crystal & symmetry & system & method & theoretical largest energy gap near the Fermi level [eV] & theoretical energy gap between occupied and unoccupied states [eV] & cell spin magnetic moment [μ_B] & largest local spin magnetic moment μ_spin [μ_B] & experimental value \\
\hline
NaTePO5 & P-1, #2 & N substitutional on O (N_{O}) (site 5 of 5), 1 of 20 replaced & HSE06 & 2.827 & 2.105 & 1 & 0.547 & undoped NaTePO5 (P-1): band gap = 3.83 eV (powder, 298 K, UV-vis-NIR diffuse reflectance) \\